Relaxed structures from a DFT study of Mn on Si's site in HfSiO4 (I41/amd)

They can include metastable forms and reference structures, such as a clean host or a free molecule. Learned potentials proposed many of the starting structures, and made any amorphous part.

A periodic cell (Hf16MnO64Si15, charge -1, net moment 4 μB), relaxed in HSE06:
96
Lattice="6.5812 -6.5812 5.9708 6.5812 6.5812 5.9708 -6.5812 -6.5812 5.9708" pbc="T T T"
O 1.195 -1.589 2.636
O -1.228 -1.637 2.673
Si -0.002 -1.634 3.729
Hf 3.264 1.663 3.773
O 3.273 -2.838 4.136
O 3.286 -0.422 4.16
O 0.009 -2.865 4.791
O 0.058 -0.456 4.841
Hf -0.001 -4.936 5.224
Si 3.296 -1.64 5.225
O -4.48 -4.994 5.609
O 4.481 -4.879 5.608
O -2.072 -4.945 5.659
O 2.072 -4.928 5.658
O 2.094 1.626 5.727
O 4.517 1.649 5.656
O 2.098 -1.663 6.314
O 4.515 -1.651 6.29
Si -3.302 -4.934 6.721
Si 3.303 -4.939 6.72
Hf 0.012 -1.652 6.703
Hf 6.601 -1.673 6.676
Hf 6.564 4.963 6.677
Si 3.323 1.636 6.754
O 6.383 -6.195 6.927
O 6.78 -3.678 6.928
O -0.002 -6.145 7.124
O 0.003 -3.728 7.124
O 6.586 0.429 7.141
O 6.577 2.861 7.141
O 3.3 -6.164 7.777
O -3.347 -6.132 7.814
O -3.299 -3.708 7.777
O 3.347 -3.742 7.814
O 3.341 0.416 7.818
O 3.319 2.852 7.824
Hf -3.31 -8.208 8.209
Hf 3.291 -8.227 8.212
Si 0 -4.936 8.21
Mn 6.582 -4.936 8.21
Hf 3.311 -1.665 8.211
Si 6.582 1.645 8.21
O -1.229 -8.177 8.602
O 1.208 -8.199 8.596
O -1.207 -1.674 8.596
O 1.229 -1.696 8.602
O 5.387 -1.703 8.606
O 7.81 -1.655 8.644
O -1.215 -4.931 9.28
O 1.216 -4.941 9.28
O 5.373 1.642 9.296
O 7.79 1.647 9.296
O 5.323 -5.135 9.492
O 7.84 -4.738 9.493
Si -0.008 -8.195 9.666
Hf 3.318 -4.955 9.746
Si 0.009 -1.678 9.666
Si 6.584 -1.658 9.7
Hf 3.298 1.633 9.717
Hf 9.866 1.657 9.715
O 3.281 -9.451 10.133
O 3.256 -7.029 10.115
O 3.296 -2.87 10.131
O 9.908 -2.843 10.115
O 3.309 -0.452 10.107
O 9.882 -0.422 10.133
O -0.019 -9.424 10.693
O 0.019 -0.449 10.693
O 0.004 -7.001 10.764
O -0.004 -2.872 10.764
O 6.524 -2.836 10.812
O 6.573 -0.427 10.762
Hf 0.001 -11.517 11.174
Si 3.294 -8.23 11.195
Hf 0.001 -4.937 11.196
Hf 6.581 -4.937 11.217
Si 3.286 -1.651 11.195
Si 9.87 -1.643 11.196
O 2.065 -4.941 11.627
O 4.488 -4.918 11.699
O 2.093 -8.192 12.275
O 4.515 -8.217 12.257
O 8.649 -1.655 12.258
O 11.069 -1.681 12.276
O 2.067 -1.641 12.26
O 4.484 -1.628 12.284
Si 3.259 -4.928 12.725
Hf 6.569 -1.64 12.675
O 6.585 -6.162 13.123
O 6.579 -3.711 13.123
O 3.263 -6.144 13.795
O 3.241 -3.707 13.788
Hf 3.291 -8.227 14.179
Si 6.582 -4.936 14.181
O 5.356 -4.933 15.239
O 7.807 -4.94 15.239

A periodic cell (Hf16MnO64Si15, charge -2, net moment 5 μB), relaxed in HSE06 with forces of up to 0.10 eV/Å left:
96
Lattice="6.5812 -6.5812 5.9708 6.5812 6.5812 5.9708 -6.5812 -6.5812 5.9708" pbc="T T T"
O -1.217 -1.617 2.659
O 1.217 -1.616 2.657
Si 0 -1.631 3.721
Hf 3.258 1.645 3.809
O 3.291 -2.855 4.154
O 3.315 -0.44 4.153
O 0.001 -2.863 4.787
O 0.002 -0.459 4.84
Hf 0.001 -4.937 5.225
Si 3.293 -1.644 5.224
O -4.476 -4.938 5.61
O 4.477 -4.935 5.61
O -2.073 -4.937 5.663
O 2.074 -4.936 5.663
O 4.527 1.645 5.674
O 2.098 1.644 5.792
O 2.082 -1.646 6.295
O 4.497 -1.622 6.297
Hf 6.582 -1.68 6.641
Hf 6.581 4.969 6.64
Si -3.305 -4.936 6.729
Si 3.306 -4.936 6.729
Hf 0.001 -1.649 6.697
O 6.58 -6.261 6.849
O 6.584 -3.612 6.85
Si 3.341 1.645 6.78
O 0.001 -6.143 7.114
O 0 -3.73 7.114
O 6.582 0.433 7.147
O 6.582 2.857 7.147
O -3.32 -6.153 7.792
O 3.32 -6.154 7.79
O -3.319 -3.719 7.79
O 3.321 -3.72 7.792
O 3.356 0.423 7.841
O 3.355 2.866 7.842
Hf -3.305 -8.212 8.21
Hf 3.305 -8.213 8.209
Si 0 -4.936 8.206
Mn 6.581 -4.937 8.21
Hf 3.306 -1.661 8.21
Si 6.582 1.645 8.214
O -1.221 -8.163 8.579
O 1.221 -8.163 8.579
O -1.221 -1.71 8.579
O 1.222 -1.711 8.58
O 5.365 -1.676 8.628
O 7.799 -1.675 8.63
O -1.212 -4.937 9.273
O 1.213 -4.936 9.273
O 5.375 1.646 9.306
O 7.788 1.645 9.306
Si 0 -8.177 9.64
O 5.257 -4.938 9.571
O 7.906 -4.933 9.571
Si 0 -1.696 9.64
Si 6.582 -1.66 9.692
Hf 3.295 1.644 9.723
Hf 9.869 1.645 9.725
Hf 3.324 -4.936 9.779
O 3.29 -9.437 10.127
O 3.266 -7.022 10.122
O 3.268 -2.851 10.123
O 9.898 -2.851 10.123
O 3.291 -0.437 10.126
O 9.874 -0.435 10.127
O 0 -9.42 10.629
O 0.001 -0.453 10.628
O 0.001 -6.991 10.746
O 0 -2.882 10.746
O 6.58 -2.832 10.81
O 6.581 -0.429 10.757
Hf 0 -11.518 11.182
Si 3.289 -8.225 11.196
Hf 0 -4.936 11.195
Hf 6.582 -4.936 11.209
Si 3.289 -1.647 11.196
Si 9.874 -1.648 11.195
O 2.054 -4.937 11.644
O 4.483 -4.936 11.763
O 2.086 -8.202 12.269
O 4.501 -8.226 12.264
O 2.085 -1.669 12.268
O 11.078 -1.671 12.268
O 4.5 -1.645 12.266
O 8.662 -1.647 12.264
Hf 6.582 -1.642 12.667
Si 3.241 -4.936 12.751
O 6.582 -6.17 13.132
O 6.582 -3.703 13.132
O 3.227 -6.157 13.812
O 3.226 -3.715 13.812
Hf 3.277 -8.242 14.182
Si 6.582 -4.936 14.181
O 5.348 -4.936 15.229
O 7.815 -4.936 15.23

A periodic cell (Hf16MnO64Si15, charge +3), relaxed in HSE06 with forces of up to 0.21 eV/Å left:
96
Lattice="6.5812 -6.5812 5.9708 6.5812 6.5812 5.9708 -6.5812 -6.5812 5.9708" pbc="T T T"
O -1.207 -1.639 2.648
O 1.208 -1.638 2.648
Si 0 -1.633 3.734
Hf 3.399 1.645 3.731
O 3.296 -2.858 4.148
O 3.293 -0.425 4.149
O 0.001 -2.843 4.813
O 0 -0.391 4.784
Hf 0 -4.936 5.225
Si 3.294 -1.643 5.225
O -2.093 -4.936 5.636
O 2.094 -4.937 5.636
O 2.087 1.645 5.614
O 4.516 1.645 5.642
O -4.546 -4.937 5.667
O 4.546 -4.936 5.667
O 2.078 -1.64 6.301
O 4.511 -1.644 6.301
Si -3.303 -4.936 6.716
Si 3.304 -4.936 6.716
Hf 0 -1.656 6.718
Hf 6.582 -1.538 6.718
Si 3.29 1.645 6.711
Hf 6.582 4.828 6.718
O 0 -6.15 7.125
O 0.001 -3.724 7.125
O 6.581 0.453 7.135
O 6.582 2.838 7.136
O 6.579 -6.166 7.175
O 6.583 -3.705 7.179
O -3.296 -6.144 7.801
O 3.298 -6.144 7.801
O -3.298 -3.729 7.802
O 3.297 -3.729 7.802
O 3.289 0.435 7.789
O 3.289 2.855 7.789
Hf -3.289 -8.228 8.211
Hf 3.29 -8.228 8.211
Si 0 -4.936 8.189
Mn 6.582 -4.937 8.21
Hf 3.29 -1.644 8.21
Si 6.582 1.645 8.231
O -1.21 -8.229 8.631
O 1.211 -8.229 8.631
O 5.374 -1.652 8.619
O 7.789 -1.651 8.619
O -1.21 -1.645 8.631
O 1.211 -1.644 8.632
O 5.351 -4.937 9.243
O 7.812 -4.941 9.244
O -1.192 -4.936 9.285
O 1.193 -4.936 9.285
O 5.369 1.645 9.295
O 7.794 1.644 9.295
Si 0 -8.228 9.71
Hf 3.183 -4.936 9.701
Si 6.582 -1.659 9.705
Si 0 -1.645 9.709
Hf 3.301 1.645 9.702
Hf 9.862 1.645 9.702
O 3.285 -9.44 10.119
O 3.29 -7.007 10.12
O 3.289 -2.866 10.12
O 9.874 -2.866 10.119
O 3.286 -0.433 10.119
O 9.878 -0.433 10.119
O 0 -9.431 10.807
O 0 -7.002 10.779
O 0 -2.87 10.779
O 6.582 -2.902 10.752
O 0 -0.442 10.806
O 6.581 -0.449 10.785
Hf 0 -11.517 11.097
Si 3.288 -8.224 11.196
Hf 0 -4.936 11.195
Si 3.288 -1.649 11.195
Si 9.875 -1.649 11.195
Hf 6.581 -4.937 11.294
O 2.066 -4.936 11.612
O 4.495 -4.936 11.584
O 2.071 -8.225 12.272
O 4.504 -8.222 12.272
O 4.504 -1.652 12.271
O 8.659 -1.651 12.271
O 2.071 -1.647 12.271
O 11.092 -1.647 12.271
Si 3.292 -4.936 12.682
Hf 6.581 -1.636 12.689
O 6.582 -6.144 13.106
O 6.582 -3.729 13.105
O 3.293 -6.146 13.76
O 3.292 -3.726 13.759
Hf 3.293 -8.225 14.181
Si 6.582 -4.936 14.181
O 5.374 -4.936 15.256
O 7.789 -4.936 15.256

A periodic cell (Hf16MnO64Si15, charge +3), relaxed in DD-RSH-CAM with forces of up to 0.29 eV/Å left:
96
Lattice="6.5812 -6.5812 5.9708 6.5812 6.5812 5.9708 -6.5812 -6.5812 5.9708" pbc="T T T"
O -1.196 -1.634 2.639
O 1.196 -1.632 2.638
Si 0 -1.623 3.73
Hf 3.441 1.645 3.74
O 3.297 -2.854 4.149
O 3.295 -0.431 4.15
O -0.001 -0.355 4.745
O 0 -2.817 4.816
Hf 0.001 -4.937 5.227
Si 3.292 -1.644 5.224
O -2.12 -4.936 5.633
O 2.12 -4.937 5.634
O 2.092 1.645 5.603
O 4.513 1.645 5.644
O -4.582 -4.937 5.706
O 4.583 -4.935 5.707
O 2.082 -1.638 6.299
O 4.505 -1.642 6.299
Si -3.314 -4.936 6.719
Si 3.314 -4.936 6.719
Hf 0.001 -1.672 6.73
Hf 6.58 -1.497 6.71
Si 3.288 1.645 6.708
Hf 6.58 4.788 6.709
O 0 -6.138 7.121
O 0 -3.735 7.12
O 6.582 0.469 7.136
O 6.582 2.822 7.137
O 6.576 -6.163 7.258
O 6.586 -3.705 7.269
O -3.301 -6.132 7.81
O 3.304 -6.132 7.811
O -3.304 -3.741 7.811
O 3.303 -3.74 7.811
O 3.29 0.445 7.786
O 3.29 2.845 7.786
Hf -3.28 -8.236 8.212
Hf 3.281 -8.236 8.208
Si 0 -4.936 8.181
Mn 6.582 -4.938 8.21
Hf 3.281 -1.636 8.209
Si 6.582 1.645 8.239
O -1.199 -8.229 8.635
O 1.2 -8.229 8.636
O 5.386 -1.657 8.609
O 7.778 -1.656 8.609
O -1.2 -1.645 8.634
O 1.201 -1.645 8.635
O 5.352 -4.937 9.157
O 7.811 -4.947 9.157
O -1.177 -4.936 9.282
O 1.178 -4.936 9.283
O 5.381 1.645 9.301
O 7.783 1.645 9.3
Si 0 -8.23 9.714
Hf 3.141 -4.936 9.708
Si 6.582 -1.67 9.701
Si 0 -1.644 9.712
Hf 3.316 1.645 9.69
Hf 9.848 1.645 9.694
O 3.284 -9.435 10.119
O 3.288 -7.013 10.121
O 3.288 -2.859 10.121
O 9.875 -2.86 10.121
O 3.284 -0.438 10.12
O 9.88 -0.437 10.12
O 6.582 -2.939 10.712
O 0.001 -9.426 10.819
O 0.001 -7.004 10.777
O 0.001 -2.868 10.777
O 6.581 -0.476 10.787
O 0.001 -0.447 10.816
Hf 0 -11.519 11.022
Si 3.29 -8.226 11.196
Hf -0.001 -4.936 11.193
Si 3.29 -1.647 11.196
Si 9.874 -1.647 11.195
Hf 6.582 -4.937 11.369
O 2.069 -4.936 11.614
O 4.489 -4.937 11.573
O 2.078 -8.223 12.271
O 4.499 -8.22 12.272
O 4.5 -1.653 12.272
O 8.664 -1.653 12.27
O 2.077 -1.649 12.271
O 11.086 -1.649 12.27
Si 3.294 -4.936 12.678
Hf 6.583 -1.62 12.7
O 6.581 -6.14 13.116
O 6.581 -3.733 13.116
O 3.292 -6.136 13.756
O 3.291 -3.737 13.757
Hf 3.301 -8.218 14.184
Si 6.582 -4.936 14.18
O 5.379 -4.936 15.245
O 7.784 -4.936 15.245

A periodic cell (Hf16MnO64Si15, charge +3), relaxed in DD-RSH-CAM with forces of up to 0.15 eV/Å left:
96
Lattice="6.5812 -6.5812 5.9708 6.5812 6.5812 5.9708 -6.5812 -6.5812 5.9708" pbc="T T T"
O -1.207 -1.623 2.646
O 1.189 -1.623 2.64
Si -0.006 -1.625 3.733
Hf 3.403 1.63 3.75
O 3.311 -2.858 4.147
O 3.309 -0.443 4.148
O 0.004 -2.825 4.82
O 0.005 -0.411 4.809
Hf 0.006 -4.939 5.226
Si 3.328 -1.651 5.215
O -2.108 -4.925 5.63
O 2.114 -4.924 5.634
O 2.1 1.631 5.636
O 4.514 1.634 5.643
O -4.553 -4.973 5.69
O 4.554 -4.966 5.685
O 2.129 -1.646 6.304
O 4.52 -1.648 6.299
Si -3.3 -4.933 6.718
Si 3.307 -4.938 6.721
Hf 0.142 -1.656 6.729
Hf 6.557 -1.546 6.716
Si 3.301 1.637 6.719
Hf 6.582 4.781 6.697
O 0.001 -6.127 7.121
O -0.002 -3.717 7.122
O 6.583 -3.705 7.089
O 6.584 0.444 7.139
O 6.584 2.814 7.134
O 6.583 -6.137 7.163
O -3.304 -6.12 7.815
O 3.305 -6.137 7.805
O -3.265 -3.698 7.767
O 3.304 -3.733 7.801
O 3.305 0.432 7.796
O 3.308 2.843 7.791
Hf -3.287 -8.235 8.204
Hf 3.28 -8.234 8.173
Si 0 -4.926 8.187
Hf 3.31 -1.648 8.231
Si 6.586 1.628 8.232
Mn 6.587 -4.798 8.288
O -1.205 -8.218 8.618
O 1.203 -8.218 8.624
O 5.38 -1.663 8.627
O 7.772 -1.665 8.642
O -1.203 -1.644 8.589
O 1.213 -1.645 8.631
O -1.186 -4.934 9.28
O 1.187 -4.927 9.279
O 5.339 -4.923 9.31
O 7.838 -4.902 9.308
O 5.384 1.646 9.297
O 7.794 1.631 9.291
Si -0.005 -8.219 9.692
Hf 3.184 -4.915 9.705
Si -0.016 -1.641 9.692
Si 6.569 -1.648 9.722
Hf 3.31 1.615 9.691
Hf 9.861 1.647 9.705
O 3.242 -9.456 10.124
O 3.243 -7.008 10.12
O 3.28 -2.857 10.128
O 9.878 -2.857 10.132
O 3.292 -0.445 10.123
O 9.866 -0.447 10.125
O 0.006 -9.419 10.775
O 0.005 -7.012 10.774
O -0.013 -2.866 10.762
O 6.572 -2.878 10.77
O -0.013 -0.451 10.792
O 6.572 -0.447 10.791
Hf 0.003 -11.5 11.062
Si 3.129 -8.231 11.119
Hf 0.003 -4.944 11.185
Si 3.281 -1.648 11.202
Si 9.873 -1.648 11.208
Hf 6.587 -4.927 11.31
O 4.488 -4.953 11.598
O 2.072 -4.942 11.614
O 4.494 -8.227 12.163
O 2.066 -8.227 12.295
O 4.481 -1.652 12.281
O 8.668 -1.652 12.277
O 2.067 -1.643 12.272
O 11.087 -1.644 12.273
Si 3.29 -4.951 12.684
Hf 6.571 -1.626 12.691
O 6.581 -6.147 13.109
O 6.582 -3.738 13.109
O 3.321 -6.188 13.727
O 3.276 -3.758 13.771
Si 6.582 -4.939 14.178
Hf 3.253 -8.231 14.269
O 5.376 -4.935 15.245
O 7.788 -4.941 15.245

A periodic cell (Hf16MnO64Si15, charge +1, net moment 2 μB), relaxed in DD-RSH-CAM with forces of up to 0.14 eV/Å left:
96
Lattice="6.5812 -6.5812 5.9708 6.5812 6.5812 5.9708 -6.5812 -6.5812 5.9708" pbc="T T T"
O -1.2 -1.641 2.652
O 1.201 -1.64 2.652
Si 0 -1.641 3.734
Hf 3.36 1.645 3.736
O 3.293 -2.849 4.149
O 3.299 -0.436 4.151
O 0 -2.845 4.808
O -0.001 -0.425 4.801
Hf 0.001 -4.937 5.225
Si 3.293 -1.644 5.225
O -4.512 -4.937 5.649
O -2.091 -4.936 5.641
O 2.092 -4.937 5.641
O 4.513 -4.936 5.65
O 2.094 1.645 5.637
O 4.505 1.645 5.645
O 2.087 -1.643 6.3
O 4.501 -1.639 6.299
Si -3.295 -4.937 6.715
Si 3.296 -4.936 6.716
Hf 0 -1.655 6.714
Hf 6.581 -1.577 6.713
Si 3.293 1.645 6.72
Hf 6.581 4.867 6.713
O 6.581 -6.16 7.106
O 0 -6.141 7.131
O 0.001 -3.732 7.13
O 6.583 -3.712 7.108
O 6.582 0.451 7.135
O 6.582 2.839 7.136
O -3.294 -6.137 7.797
O 3.296 -6.137 7.798
O -3.296 -3.736 7.798
O 3.295 -3.735 7.797
O 3.294 0.441 7.794
O 3.294 2.848 7.795
Hf -3.289 -8.228 8.211
Hf 3.29 -8.228 8.21
Si 0 -4.936 8.197
Mn 6.582 -4.936 8.21
Hf 3.29 -1.645 8.21
Si 6.582 1.645 8.223
O -1.203 -8.224 8.626
O 1.204 -8.224 8.626
O 5.38 -1.65 8.623
O -1.203 -1.649 8.626
O 1.204 -1.649 8.626
O 7.782 -1.65 8.622
O -1.194 -4.936 9.284
O 1.194 -4.936 9.285
O 5.357 -4.936 9.313
O 7.806 -4.939 9.313
O 5.377 1.645 9.29
O 7.786 1.645 9.29
Si 0 -8.225 9.7
Hf 3.222 -4.936 9.707
Si 6.582 -1.651 9.705
Si 0 -1.648 9.7
Hf 3.3 1.645 9.706
Hf 9.863 1.645 9.707
O 3.289 -9.43 10.12
O 3.284 -7.017 10.121
O 3.284 -2.855 10.121
O 9.879 -2.856 10.121
O 3.288 -0.442 10.12
O 9.875 -0.442 10.12
O 0 -9.424 10.783
O 0 -7.013 10.775
O 0.001 -2.86 10.775
O 6.582 -2.868 10.77
O 0 -0.448 10.783
O 6.581 -0.447 10.78
Hf 0 -11.518 11.131
Si 3.289 -8.225 11.196
Hf 0 -4.936 11.195
Si 3.289 -1.648 11.196
Si 9.874 -1.648 11.195
Hf 6.582 -4.937 11.26
O 2.077 -4.936 11.616
O 4.488 -4.936 11.608
O 2.081 -8.22 12.27
O 4.494 -8.225 12.271
O 2.081 -1.653 12.27
O 11.082 -1.653 12.27
O 4.495 -1.649 12.271
O 8.669 -1.648 12.271
Si 3.289 -4.936 12.691
Hf 6.582 -1.637 12.685
O 6.582 -6.138 13.107
O 6.582 -3.735 13.107
O 3.288 -6.14 13.765
O 3.287 -3.733 13.765
Hf 3.292 -8.226 14.181
Si 6.582 -4.936 14.181
O 5.38 -4.936 15.255
O 7.783 -4.936 15.255

A periodic cell (Hf16MnO64Si15, net moment 3 μB), relaxed in DD-RSH-CAM with forces of up to 0.14 eV/Å left:
96
Lattice="6.5812 -6.5812 5.9708 6.5812 6.5812 5.9708 -6.5812 -6.5812 5.9708" pbc="T T T"
O -1.201 -1.618 2.651
O 1.202 -1.617 2.652
Si 0 -1.638 3.731
Hf 3.304 1.644 3.758
O 3.288 -2.845 4.148
O 3.297 -0.437 4.155
O 0.001 -2.854 4.796
O 0.001 -0.451 4.827
Hf -0.001 -4.936 5.224
Si 3.292 -1.644 5.225
O -4.485 -4.937 5.623
O 4.485 -4.937 5.622
O -2.082 -4.937 5.655
O 2.083 -4.937 5.653
O 2.102 1.645 5.689
O 4.508 1.645 5.65
O 2.091 -1.649 6.302
O 4.5 -1.64 6.296
Si -3.298 -4.936 6.719
Si 3.299 -4.936 6.718
Hf -0.001 -1.653 6.708
Hf 6.583 -1.632 6.69
Si 3.312 1.645 6.739
Hf 6.583 4.921 6.691
O 6.581 -6.149 6.986
O 6.581 -3.723 6.987
O 0.001 -6.139 7.128
O 0.001 -3.734 7.128
O 6.581 0.44 7.14
O 6.581 2.849 7.14
O -3.318 -6.138 7.798
O 3.319 -6.137 7.798
O -3.319 -3.735 7.799
O 3.319 -3.736 7.799
O 3.317 0.437 7.808
O 3.317 2.853 7.808
Hf -3.295 -8.223 8.209
Hf 3.295 -8.223 8.213
Si 0 -4.936 8.204
Mn 6.582 -4.936 8.21
Hf 3.295 -1.65 8.211
Si 6.582 1.645 8.216
O -1.208 -8.201 8.612
O 1.209 -8.201 8.611
O -1.208 -1.672 8.612
O 1.208 -1.672 8.611
O 5.38 -1.674 8.622
O 7.783 -1.674 8.622
O -1.204 -4.936 9.281
O 1.205 -4.936 9.28
O 5.379 1.645 9.291
O 7.784 1.645 9.293
O 5.369 -4.937 9.433
O 7.794 -4.937 9.434
Si 0 -8.207 9.68
Hf 3.277 -4.937 9.733
Si 0.001 -1.666 9.68
Si 6.581 -1.654 9.702
Hf 3.299 1.645 9.713
Hf 9.864 1.645 9.709
O 3.294 -9.427 10.119
O 3.285 -7.018 10.125
O 3.285 -2.855 10.125
O 9.879 -2.854 10.125
O 3.294 -0.445 10.118
O 9.869 -0.446 10.118
O 0 -9.416 10.73
O 0 -0.457 10.731
O 0 -7.01 10.769
O 0 -2.863 10.769
O 6.582 -2.84 10.798
O 6.582 -0.438 10.767
Hf 0.002 -11.517 11.148
Si 3.29 -8.225 11.195
Hf 0.002 -4.937 11.197
Hf 6.58 -4.937 11.243
Si 3.29 -1.647 11.195
Si 9.874 -1.647 11.196
O 2.073 -4.936 11.622
O 4.481 -4.936 11.661
O 2.082 -8.221 12.265
O 4.491 -8.231 12.272
O 2.082 -1.652 12.265
O 11.081 -1.652 12.266
O 4.491 -1.642 12.272
O 8.673 -1.642 12.273
Si 3.27 -4.937 12.711
Hf 6.58 -1.638 12.68
O 6.582 -6.148 13.119
O 6.582 -3.725 13.118
O 3.265 -6.145 13.779
O 3.265 -3.728 13.779
Hf 3.286 -8.231 14.178
Si 6.582 -4.936 14.181
O 5.37 -4.936 15.244
O 7.794 -4.936 15.243

A periodic cell (Hf16MnO64Si15, charge -1, net moment 4 μB), relaxed in DD-RSH-CAM:
96
Lattice="6.5812 -6.5812 5.9708 6.5812 6.5812 5.9708 -6.5812 -6.5812 5.9708" pbc="T T T"
O 1.189 -1.59 2.638
O -1.22 -1.635 2.673
Si -0.003 -1.638 3.728
Hf 3.264 1.663 3.781
O 3.275 -2.832 4.139
O 3.288 -0.43 4.162
O 0.008 -2.859 4.789
O 0.051 -0.465 4.837
Hf 0 -4.936 5.224
Si 3.296 -1.64 5.225
O -4.471 -4.987 5.613
O 4.471 -4.886 5.612
O -2.077 -4.944 5.661
O 2.078 -4.929 5.66
O 2.105 1.627 5.735
O 4.511 1.65 5.662
O 2.105 -1.662 6.311
O 4.507 -1.649 6.288
Si -3.298 -4.934 6.721
Si 3.299 -4.939 6.721
Hf 0.011 -1.653 6.702
Hf 6.601 -1.673 6.668
Hf 6.564 4.963 6.668
Si 3.325 1.637 6.758
O 6.402 -6.196 6.917
O 6.761 -3.677 6.918
O -0.002 -6.137 7.126
O 0.003 -3.735 7.126
O 6.586 0.437 7.142
O 6.577 2.853 7.142
O 3.302 -6.157 7.776
O -3.347 -6.125 7.812
O -3.301 -3.716 7.776
O 3.347 -3.748 7.812
O 3.341 0.424 7.821
O 3.321 2.846 7.826
Hf -3.31 -8.208 8.209
Hf 3.292 -8.226 8.211
Si 0 -4.936 8.21
Mn 6.582 -4.936 8.21
Hf 3.31 -1.665 8.211
Si 6.582 1.645 8.21
O -1.221 -8.177 8.6
O 1.201 -8.197 8.594
O -1.2 -1.676 8.595
O 1.221 -1.696 8.6
O 5.393 -1.702 8.608
O 7.802 -1.657 8.644
O -1.208 -4.932 9.279
O 1.208 -4.941 9.278
O 5.38 1.642 9.294
O 7.783 1.648 9.294
O 5.322 -5.116 9.502
O 7.841 -4.756 9.502
Si -0.008 -8.193 9.662
Si 0.008 -1.68 9.662
Si 6.584 -1.654 9.699
Hf 3.298 1.634 9.719
Hf 9.865 1.657 9.717
Hf 3.318 -4.955 9.753
O 3.283 -9.442 10.134
O 3.26 -7.036 10.118
O 3.295 -2.862 10.133
O 9.903 -2.837 10.118
O 3.307 -0.459 10.11
O 9.881 -0.431 10.134
O -0.018 -9.413 10.685
O 0.018 -0.46 10.685
O 0.005 -7.007 10.758
O -0.005 -2.866 10.759
O 6.531 -2.826 10.808
O 6.574 -0.432 10.76
Hf 0.001 -11.517 11.169
Si 3.294 -8.23 11.195
Hf 0.001 -4.937 11.196
Hf 6.581 -4.937 11.222
Si 3.286 -1.651 11.195
Si 9.87 -1.643 11.196
O 2.071 -4.942 11.633
O 4.477 -4.919 11.706
O 2.1 -8.196 12.272
O 4.506 -8.219 12.257
O 8.657 -1.654 12.257
O 11.063 -1.677 12.273
O 2.075 -1.642 12.258
O 4.478 -1.63 12.281
Si 3.257 -4.929 12.729
Hf 6.57 -1.639 12.673
O 6.585 -6.154 13.125
O 6.579 -3.719 13.125
O 3.261 -6.138 13.796
O 3.241 -3.715 13.791
Hf 3.29 -8.228 14.18
Si 6.582 -4.936 14.181
O 5.364 -4.933 15.237
O 7.8 -4.939 15.237

A periodic cell (Hf16MnO64Si15, charge -2, net moment 5 μB), relaxed in DD-RSH-CAM:
96
Lattice="6.5812 -6.5812 5.9708 6.5812 6.5812 5.9708 -6.5812 -6.5812 5.9708" pbc="T T T"
O -1.21 -1.615 2.662
O 1.21 -1.615 2.661
Si 0 -1.633 3.722
Hf 3.254 1.645 3.815
O 3.291 -2.847 4.157
O 3.315 -0.447 4.155
O 0 -2.857 4.785
O 0.001 -0.47 4.839
Hf 0 -4.936 5.225
Si 3.293 -1.644 5.225
O -4.466 -4.937 5.61
O 4.467 -4.936 5.61
O -2.079 -4.937 5.665
O 2.08 -4.936 5.664
O 4.522 1.645 5.679
O 2.111 1.645 5.8
O 2.09 -1.646 6.293
O 4.49 -1.622 6.294
Hf 6.582 -1.683 6.634
Hf 6.582 4.972 6.634
Si -3.303 -4.936 6.728
Si 3.304 -4.936 6.728
Hf 0.001 -1.649 6.695
O 6.58 -6.26 6.834
O 6.583 -3.613 6.834
Si 3.344 1.645 6.785
O 0.001 -6.134 7.116
O 0 -3.738 7.116
O 6.582 0.44 7.149
O 6.582 2.849 7.149
O -3.322 -6.146 7.788
O 3.322 -6.146 7.787
O -3.321 -3.726 7.787
O 3.322 -3.727 7.788
O 3.358 0.431 7.843
O 3.357 2.858 7.844
Hf -3.307 -8.21 8.21
Hf 3.308 -8.21 8.21
Si 0 -4.936 8.207
Mn 6.581 -4.937 8.21
Hf 3.308 -1.663 8.21
Si 6.582 1.645 8.214
O -1.214 -8.16 8.577
O 1.214 -8.161 8.577
O -1.213 -1.713 8.577
O 1.214 -1.713 8.577
O 5.372 -1.677 8.632
O 7.792 -1.677 8.633
O -1.204 -4.936 9.271
O 1.205 -4.936 9.271
O 5.383 1.645 9.305
O 7.78 1.645 9.305
Si 0 -8.174 9.635
O 5.258 -4.937 9.586
O 7.905 -4.935 9.586
Si 0 -1.699 9.635
Si 6.582 -1.659 9.692
Hf 3.294 1.645 9.726
Hf 9.869 1.645 9.725
Hf 3.328 -4.936 9.786
O 3.291 -9.429 10.128
O 3.266 -7.029 10.126
O 3.267 -2.844 10.126
O 9.897 -2.844 10.126
O 3.292 -0.444 10.128
O 9.873 -0.444 10.128
O 0 -9.407 10.62
O 0 -0.466 10.62
O 0 -6.996 10.742
O 0 -2.877 10.742
O 6.581 -2.822 10.81
O 6.581 -0.434 10.756
Hf 0.001 -11.518 11.18
Si 3.289 -8.225 11.195
Hf 0.001 -4.937 11.196
Hf 6.582 -4.936 11.211
Si 3.289 -1.647 11.195
Si 9.874 -1.648 11.195
O 2.06 -4.937 11.649
O 4.471 -4.936 11.771
O 2.093 -8.202 12.265
O 4.493 -8.226 12.263
O 2.092 -1.67 12.265
O 11.07 -1.67 12.266
O 4.492 -1.645 12.263
O 8.671 -1.646 12.263
Hf 6.581 -1.642 12.666
Si 3.237 -4.936 12.756
O 6.582 -6.161 13.133
O 6.582 -3.712 13.132
O 3.224 -6.15 13.814
O 3.224 -3.722 13.814
Hf 3.274 -8.244 14.181
Si 6.582 -4.936 14.181
O 5.357 -4.936 15.229
O 7.806 -4.936 15.229
